Al2As3In (space group P3m1) | GGA-PBEsol | volume: 24.6 A^3/atom
As4Ga5Sb (space group R3m) | GGA-PBEsol | volume: 23.8 A^3/atom
titanium (space group Fm-3m) | SevenNet-l3i5 (machine-learned potential) | volume: 17.3 A^3/atom; vs measured: Ti (P63/mmc): volume 17.66 Å³/atom (diffraction)
Hf4Nb (space group P-3m1), under 0.5 GPa | DFT-LDA | volume: 20.2 A^3/atom
Ge2InSbTe5 (space group Cm), +4.5% (100) biaxial strain | SevenNet-0 (machine-learned potential) | volume: 35.0 A^3/atom
InKP2S7 (space group C2), -2.25% (001) biaxial strain | r²SCAN | volume: 25.2 A^3/atom; vs measured: unstrained InKP2S7 (C2): volume 24.74 Å³/atom (diffraction)
LaO6RbZr2 (space group Amm2), +2.4% (001) biaxial strain | PET-MAD-S 1.6 (machine-learned potential) | volume: 14.8 A^3/atom
BST50 (space group Fm-3m), -1% [001] uniaxial strain | rigid-ion Morse (force field) | volume: 12.4 A^3/atom
C7Hf3Nb2Ti2 (space group Imm2), under 20 GPa | rSCAN | volume: 10.7 A^3/atom
beta-mercurous molybdate (space group P21/c) | rev-vdW-DF2 | volume: 18.1 A^3/atom
HfS4Zr (space group I-4m2) | MACE-MPA-0 (machine-learned potential) | volume: 23.7 A^3/atom
As2BeGe (space group R3m) | GGA-PBEsol | volume: 19.8 A^3/atom